Simulation summary

We ran hybrid DFT (HSE06) on Mg6 Mn1 Se8 in No. 225 and found that its optical dielectric constant is 7.23, its optical index n is 2.69, its birefringence δ is 0.000, its sub-bandgap reflectance is 0.209 and its electronic contribution to the polarizability is 51.6 Å³ per formula unit.

We ran r²SCAN and r²SCAN+rVV10 on AgIn3Se5 in P1 and found that its optical dielectric constant is 7.53, its ionic contribution to the dielectric constant is 3.38, its optical index n is 2.74, its birefringence δ is 0.070, its sub-bandgap reflectance is 0.217 and its electronic contribution to the polarizability is 41.1 Å³ per formula unit.

When Bi2 Eu1 I1 O4 in No. 123 is calculated with r²SCAN and HSE06, the optical dielectric constant is 5.77, the ionic contribution to the dielectric constant is 18.8, the optical index n is 2.40, the birefringence δ is 0.185, the sub-bandgap reflectance is 0.170 and the electronic contribution to the polarizability is 22.1 Å³ per formula unit.

When defect chalcopyrite CdGa2Te4 in No. 82 is calculated with hybrid DFT (HSE06), the optical dielectric constant is 8.23, the optical index n is 2.87, the birefringence δ is 0.024, the sub-bandgap reflectance is 0.233 and the electronic contribution to the polarizability is 37.7 Å³ per formula unit. Experiment gives it a refractive index of 3 (spectroscopic ellipsometry).

When MgCoO2 in P21/m is calculated with hybrid DFT (HSE06), the optical dielectric constant is 3.83, the optical index n is 1.96, the birefringence δ is 0.045, the sub-bandgap reflectance is 0.105 and the electronic contribution to the polarizability is 4.40 Å³ per formula unit.

When Fe(CO3)(O2) in P1 is calculated with r²SCAN+U+rVV10 and HSE06, the optical dielectric constant is 4.48, the ionic contribution to the dielectric constant is 5.95, the optical index n is 2.12, the birefringence δ is 0.646, the sub-bandgap reflectance is 0.128 and the electronic contribution to the polarizability is 9.57 Å³ per formula unit.

When Fe1 La1 Mg1 O6 Sn1 in No. 7 is calculated with hybrid DFT (HSE06), the optical dielectric constant is 4.43, the optical index n is 2.11, the birefringence δ is 0.019, the sub-bandgap reflectance is 0.127 and the electronic contribution to the polarizability is 15.1 Å³ per formula unit.

When Bi3 O7 Ru1 in No. 20 is calculated with r²SCAN and PBEsol+U (remark: has imaginary modes), the optical dielectric constant is 16.3, the optical index n is 4.04, the birefringence δ is 0.424, the sub-bandgap reflectance is 0.364, the electronic contribution to the polarizability is 31.3 Å³ per formula unit and the maximum polar-mode LO frequency ω_LO is 712 cm-1.

We ran hybrid DFT (HSE06) on B2 Ge1 O6 Sr1 in No. 148 and found that its optical dielectric constant is 2.95, its optical index n is 1.72, its birefringence δ is 0.109, its sub-bandgap reflectance is 0.070 and its electronic contribution to the polarizability is 10.2 Å³ per formula unit.

When BaDy2CoO5 in Immm is calculated with r²SCAN+U and HSE06 (remark: has imaginary modes), the optical dielectric constant is 4.14, the optical index n is 2.03, the birefringence δ is 0.021, the sub-bandgap reflectance is 0.116, the electronic contribution to the polarizability is 15.1 Å³ per formula unit and the maximum polar-mode LO frequency ω_LO is 829 cm-1.

When Al1 Mg14 Ni1 O16 in No. 47 is calculated with hybrid DFT (HSE06), the optical dielectric constant is 3.13, the optical index n is 1.77, the birefringence δ is 0.021, the sub-bandgap reflectance is 0.077 and the electronic contribution to the polarizability is 29.4 Å³ per formula unit.

When Fe2 O5 Ti1 in No. 15 is calculated with hybrid DFT (HSE06), the optical dielectric constant is 5.81, the optical index n is 2.41, the birefringence δ is 0.129, the sub-bandgap reflectance is 0.171 and the electronic contribution to the polarizability is 12.3 Å³ per formula unit. As measured, Fe2 O5 Ti1 (pseudobrookite, Cmcm) has a refractive index of 2.39 (at 589 nm).

When Ag1 Ga1 Se4 Si1 in No. 82 is calculated with r²SCAN and r²SCAN+rVV10, the optical dielectric constant is 6.95, the ionic contribution to the dielectric constant is 2.56, the optical index n is 2.64, the birefringence δ is 0.010, the sub-bandgap reflectance is 0.203 and the electronic contribution to the polarizability is 26.9 Å³ per formula unit.

We ran DFT (r2SCAN) on Mg2FeH6 in Fm-3m and found that its optical dielectric constant is 4.81, its ionic contribution to the dielectric constant is 11.4, its optical index n is 2.19, its birefringence δ is 0.000, its sub-bandgap reflectance is 0.139 and its electronic contribution to the polarizability is 8.58 Å³ per formula unit.

When Ag2 Ba1 S1 Se3 Sn1 in No. 1 is calculated with r²SCAN and r²SCAN+rVV10, the optical dielectric constant is 6.91, the ionic contribution to the dielectric constant is 5.61, the optical index n is 2.63, the birefringence δ is 0.286, the sub-bandgap reflectance is 0.201 and the electronic contribution to the polarizability is 34.2 Å³ per formula unit.

We ran r²SCAN and r²SCAN+rVV10 on Tl2(C2H2O4)(C2O4) in P21/c and found that its optical dielectric constant is 3.27, its ionic contribution to the dielectric constant is 6.84, its optical index n is 1.81, its birefringence δ is 0.139, its sub-bandgap reflectance is 0.083 and its electronic contribution to the polarizability is 20.2 Å³ per formula unit.

When Cu1 F2 O3 W1 in No. 11 is calculated with hybrid DFT (HSE06), the optical dielectric constant is 3.49, the optical index n is 1.87, the birefringence δ is 0.201, the sub-bandgap reflectance is 0.091 and the electronic contribution to the polarizability is 9.62 Å³ per formula unit.

We ran hybrid DFT (HSE06) on As1 F6 K1 in No. 166 and found that its optical dielectric constant is 1.91, its optical index n is 1.38, its birefringence δ is 0.012, its sub-bandgap reflectance is 0.026 and its electronic contribution to the polarizability is 6.27 Å³ per formula unit.

When Ca1 O4 W1 in No. 36 is calculated with hybrid DFT (HSE06), the optical dielectric constant is 4.38, the optical index n is 2.09, the birefringence δ is 0.123, the sub-bandgap reflectance is 0.125 and the electronic contribution to the polarizability is 9.74 Å³ per formula unit. In experiments on Ca1 O4 W1 (I41/a), the electronic permittivity is 3.4 (in the basal plane). In experiments on Ca1 O4 W1 (scheelite, I41/a), the size of the birefringence is 0.016 (single crystal, at 589 nm). In experiments on Ca1 O4 W1 (tetragonal, I41/a), the refractive index is 1.92 (anisotropic).

When As1 Cu1 Ga2 S2 in No. 119 is calculated with hybrid DFT (HSE06), the optical dielectric constant is 7.74, the optical index n is 2.78, the birefringence δ is 0.019, the sub-bandgap reflectance is 0.222 and the electronic contribution to the polarizability is 19.8 Å³ per formula unit.

When P2 S7 Zr1 in No. 70 is calculated with hybrid DFT (HSE06), the optical dielectric constant is 5.09, the optical index n is 2.26, the birefringence δ is 0.333, the sub-bandgap reflectance is 0.149 and the electronic contribution to the polarizability is 33.0 Å³ per formula unit.

When Ag1 Cu1 Ga1 In1 Te4 in No. 82 is calculated with r²SCAN and r²SCAN+rVV10, the optical dielectric constant is 10.9, the ionic contribution to the dielectric constant is 2.15, the optical index n is 3.30, the birefringence δ is 0.013, the sub-bandgap reflectance is 0.286 and the electronic contribution to the polarizability is 43.9 Å³ per formula unit.

We ran hybrid DFT (HSE06) on Ca2 Mo1 O6 Sn1 in No. 14 and found that its optical dielectric constant is 4.39, its optical index n is 2.09, its birefringence δ is 0.020, its sub-bandgap reflectance is 0.125 and its electronic contribution to the polarizability is 15.4 Å³ per formula unit.

We ran DFT (r2SCAN) on Al3 Ga1 P4 in No. 215 and found that its optical dielectric constant is 7.83, its ionic contribution to the dielectric constant is 2.16, its optical index n is 2.80, its birefringence δ is 0.000, its sub-bandgap reflectance is 0.224 and its electronic contribution to the polarizability is 27.2 Å³ per formula unit.

When Mg3 P3 Y1 in No. 194 is calculated with DFT (r2SCAN) (remark: has imaginary modes), the optical dielectric constant is 8.05, the optical index n is 2.84, the birefringence δ is 0.074, the sub-bandgap reflectance is 0.229, the electronic contribution to the polarizability is 26.0 Å³ per formula unit and the maximum polar-mode LO frequency ω_LO is 463 cm-1.

We ran r²SCAN and r²SCAN+rVV10 on As1 Ga4 Sb3 in No. 121 and found that its optical dielectric constant is 14.5, its ionic contribution to the dielectric constant is 1.38, its optical index n is 3.81, its birefringence δ is 0.015, its sub-bandgap reflectance is 0.342 and its electronic contribution to the polarizability is 42.0 Å³ per formula unit. Measurements on GaAs0.25Sb0.75 (alloy) find an electronic permittivity of 12.1 (film, 77 K, spectral thermal emittance).

When O12 Pb4 Ti1 Zr3 in No. 8 is calculated with DFT (r2SCAN), the optical dielectric constant is 5.60, the ionic contribution to the dielectric constant is 48.4, the optical index n is 2.37, the birefringence δ is 0.088, the sub-bandgap reflectance is 0.165 and the electronic contribution to the polarizability is 41.2 Å³ per formula unit.

When CaH4P2O8 in P-1 is calculated with DFT (r2SCAN) (remark: has imaginary modes), the optical dielectric constant is 2.52, the optical index n is 1.59, the birefringence δ is 0.064, the sub-bandgap reflectance is 0.052, the electronic contribution to the polarizability is 12.0 Å³ per formula unit and the maximum polar-mode LO frequency ω_LO is 3506 cm-1. When CaH4P2O8 (P-1) is measured, the refractive index is 1.601 (triclinic, at 589 nm, greatest principal value).

When Al14 O33 Sr12 in No. 82 is calculated with DFT (r2SCAN) (remark: has imaginary modes), the optical dielectric constant is 2.70, the optical index n is 1.64, the birefringence δ is 0.012, the sub-bandgap reflectance is 0.059, the electronic contribution to the polarizability is 80.6 Å³ per formula unit and the maximum polar-mode LO frequency ω_LO is 914 cm-1.

When beta-Li2TiO3 in C2/c is calculated with hybrid DFT (HSE06), the optical dielectric constant is 4.09, the optical index n is 2.02, the birefringence δ is 0.274, the sub-bandgap reflectance is 0.114 and the electronic contribution to the polarizability is 6.38 Å³ per formula unit.

When BaSr2MnSe4 in Cmcm is calculated with hybrid DFT (HSE06), the optical dielectric constant is 4.98, the optical index n is 2.23, the birefringence δ is 0.026, the sub-bandgap reflectance is 0.145 and the electronic contribution to the polarizability is 32.6 Å³ per formula unit.

When Pb1 Se2 in No. 140 is calculated with hybrid DFT (HSE06), the optical dielectric constant is 14.3, the optical index n is 3.78, the birefringence δ is 0.356, the sub-bandgap reflectance is 0.339 and the electronic contribution to the polarizability is 15.6 Å³ per formula unit.